First-principles data

Crystal	Symmetry	System	Functional	Remark	Result	experiment
ZnTe	F-43m	-	bond-order (force field)	-	cell volume per atom 27.4 Å3/atom	volume 28.22 Å³/atom (diffraction)
Al4Co	I4/m, tetragonal	-	EAM (force field)	-	cell volume per atom 15.5 Å3/atom	-
brucite MgH2O2	-	under uniaxial strain of +1% in the [11-20] direction, other dimensions fixed	PBE+rVV10L	-	strain-induced change in total energy 0.202 meV atom⁻¹; σ (uniaxial, tension positive) 1.579 GPa	-
Ca4SeS3	Pm-3m	-	HSE06@PBE	-	calculated band gap 3.37 eV	-
NaSbF6	Fm-3m, cubic	under 2.5 GPa	PBE0@PBE	-	calculated band gap 8.64 eV	-
ordered In0.5Al0.5P	P3m1, trigonal	-	GLLB-SC	-	calculated Eg^dir 2.739 eV	In0.5Al0.5P (alloy, F-43m): smallest direct gap 2.69 eV (film, 5 K)
cubic NbC	-	under uniaxial strain of +2.4% in the [110] direction, other dimensions fixed	DFT-PBEsol	-	calculated band gap 0.00 eV	unstrained NbC (Fm-3m): band gap 0 eV (a metal, no gap)
MgSiSe3	R-3	-	DFT-PBEsol	-	G_Hill 31.78 GPa; Young's modulus E in the Hill approximation 82.41 GPa; C11 123.2 GPa; C12 54.42 GPa; C13 37.33 GPa	-
GaIn2P3	I-4m2, tetragonal	-	DFT-PBEsol	-	formation enthalpy -0.25 eV/atom	-
Al3P2As	I-4m2, tetragonal	-	DFT-PBEsol	without LO-TO splitting	ω_max(Γ) 436 cm⁻¹	-
HfSiC2	R3m, rhombohedral	uniaxial [0001] strain of -2%	DFT (r2SCAN)	-	cell volume per atom 13.0 Å3/atom	-
TaNbC2	P-6m2	-	DFT (r2SCAN)	-	D(E) averaged from about 0.2 eV below to about 0.2 eV above EF 0.791 states/eV per atom; Fermi velocity averaged over the Fermi surface 3.592 10⁵ m/s; G_Hill 118.1 GPa; Young's modulus E in the Hill approximation 312.1 GPa; C11 508.4 GPa; C12 168.8 GPa	-
alpha-CaF2	-	-	SCAN	-	cell volume per atom 13.3 Å3/atom	volume 13.59 Å³/atom (298 K, diffraction)
2H-NbLiS2	-	under 6 GPa	PBE0@PBE	-	calculated Eg^dir 2.794 eV	-
Mg2BaSb2	P-3m1, trigonal	-	PBEsol+D3(BJ)	-	cell volume per atom 30.2 Å3/atom	volume 31.92 Å³/atom (diffraction)
CrB-type CaSi	-	-	DFT (r2SCAN)	without LO-TO splitting	ω_max(Γ) 380 cm⁻¹	CaSi (Cmcm): highest zone-centre phonon 355.9 cm⁻¹ (film, micro-Raman at room temperature)